{"formula": "Tl2Hg3Te4", "sg": "C2/c", "experiment": "optical gap 0.9 eV (at an unstated temperature)", "xc": "r2SCAN meta-GGA", "r2SCAN E_g w/o SOC [eV]": 0.98}
{"formula": "MnTi2Te4", "sg": "C2/m", "xc": "r2SCAN meta-GGA", "μ_0M [T]": 0.19, "spin polarization at the Fermi level [%]": -55}
{"formula": "Ag2PtF6", "sg": "P42/mnm", "xc": "r2SCAN meta-GGA", "volume [Å^3/atom]": 15.6}
{"formula": "Mg3Pd2Ga9", "sg": "Immm", "xc": "r2SCAN meta-GGA", "interband ε_2 at 0.5 eV": 52, "interband ε_2 at 0.75 eV": 49, "interband ε_2 at 1 eV": 39, "interband ε_2 at 1.25 eV": 41, "interband ε_2 at 1.5 eV": 51, "interband ε_2 at 2 eV": 34}
{"formula": "Nb7B4C4", "sg": "Immm", "xc": "r2SCAN meta-GGA", "average net Bader charge per Nb atom [e]": 1.57, "average net Bader charge per B atom [e]": -0.89, "average net Bader charge per C atom [e]": -1.86}
{"formula": "La6IrPd5", "sg": "Immm", "xc": "r2SCAN meta-GGA", "perceptual lightness L*": 77, "CIELAB red-green coordinate a*": -5, "colour coordinate b*": 2, "chroma in the CIE L*a*b* colour space": 5}
{"formula": "Mn4NiIrAl2", "sg": "P-4m2", "xc": "r2SCAN meta-GGA", "3p-projected electron count per Al site in the occupied bands": 2.8, "occupied Al 3p band center relative to the Fermi level [eV]": -3.79}
{"formula": "BaSrSb", "sg": "F-43m", "xc": "r2SCAN+rVV10", "plasma frequency [eV]": 2.76, "rms electron group velocity at E_F [×10⁵ m/s]": 4.92, "resistivity–mean free path product (ρλ) [×10⁻¹⁶ Ω m²]": 32.0}
{"formula": "Ag2MgF5", "sg": "Pbcn", "xc": "r2SCAN meta-GGA", "4d-projected electron count per Ag site in the occupied bands": 9.6, "occupied Ag 4d band center relative to the Fermi level [eV]": -2.05, "2p-projected electron count per F site in the occupied bands": 5.7, "occupied F 2p band center relative to the Fermi level [eV]": -3.48}
{"formula": "Y2Cu2Ga3", "sg": "Cmcm", "xc": "r2SCAN meta-GGA", "mean imaginary part of the interband dielectric function from 800 to 2500 nm": 31}
{"formula": "V6IrSn", "sg": "Pm-3", "xc": "r2SCAN meta-GGA", "DOS at the Fermi level (SOC included) [per eV per atom]": 0.92}
{"formula": "Ba3Sr4In4", "sg": "Immm", "xc": "r2SCAN meta-GGA", "log-log slope of magnetic moment versus volume": 1.34, "B [GPa]": 19.9}
{"formula": "Sr7CaMn5Ti3O24", "sg": "Cm", "xc": "r2SCAN+U shifted to the HSE06 gap", "refractive index at 589 nm for light polarized along c": 2.65, "refractive index along the b axis at 589 nm": 2.77, "refractive index at 589 nm for light polarized along a": 2.78}
{"formula": "CaSnF6", "sg": "R-3", "xc": "r2SCAN meta-GGA", "average atomic basin volume of calcium from Bader analysis [Å^3]": 12.0, "average atomic basin volume of tin from Bader analysis [Å^3]": 9.2, "average atomic basin volume of fluorine from Bader analysis [Å^3]": 17.5}
{"formula": "AuBi2As", "sg": "R3m", "xc": "r2SCAN+rVV10", "absorption cross section per unit volume of a small sphere in water from 400 to 700 nm [μm²/μm³]": 7.2, "absorption cross section per unit volume of a small sphere in water from 700 to 1350 nm [μm²/μm³]": 2.0}
{"formula": "C8H12BClN4Se2Zn", "sg": "P-1", "xc": "r2SCAN+rVV10", "average atomic basin volume of zinc from Bader analysis [Å^3]": 13.4, "average atomic basin volume of boron from Bader analysis [Å^3]": 2.3, "average atomic basin volume of carbon from Bader analysis [Å^3]": 9.7, "average atomic basin volume of nitrogen from Bader analysis [Å^3]": 11.4, "average atomic basin volume of hydrogen from Bader analysis [Å^3]": 6.6, "average atomic basin volume of selenium from Bader analysis [Å^3]": 31.5}
{"formula": "K4Pa3Si4O17", "sg": "C2/m", "xc": "r2SCAN meta-GGA", "average net Bader charge per K atom [e]": 0.90, "average net Bader charge per Pa atom [e]": 2.96, "average net Bader charge per Si atom [e]": 3.31, "average net Bader charge per O atom [e]": -1.51}
{"formula": "Na5EuNbP4", "sg": "Cc", "xc": "r2SCAN meta-GGA", "E_hull [meV atom⁻¹]": 0.0, "crystal binding energy relative to isolated atoms [eV per atom]": 3.28, "mass per unit volume [g/cm^3]": 2.97}
{"formula": "Cs2CeAg2Te4", "sg": "C2/m", "xc": "r2SCAN+rVV10 shifted to the HSE06 gap", "theoretical absorption onset relative to the band gap [eV]": 0.37, "direct absorption onset at α = 10 μm⁻¹ [eV]": 1.64, "direct absorption coefficient at 589 nm [per μm]": 24, "theoretical maximum power conversion efficiency of a 0.5 μm thick solar cell from direct absorption [%]": 16.3}
{"formula": "HfAu6Al", "sg": "C2/m", "xc": "r2SCAN meta-GGA", "theoretical band gap with SOC [eV]": 0.00}
{"formula": "Y4N2Se2S", "sg": "C2/m", "xc": "r2SCAN meta-GGA", "incompressibility [GPa]": 77}
{"formula": "Y10In3Te3", "sg": "P-62m", "xc": "r2SCAN meta-GGA", "DOS at the Fermi level (SOC included) [per eV per atom]": 0.45}
{"formula": "LiMn4O8", "sg": "P212121", "xc": "HSE06 hybrid DFT", "theoretical band gap [eV]": 2.58}
{"formula": "La2Ni3IrGe4", "sg": "P-4m2", "xc": "r2SCAN meta-GGA", "total spin moment (SOC included) [μB per formula unit]": 0.48}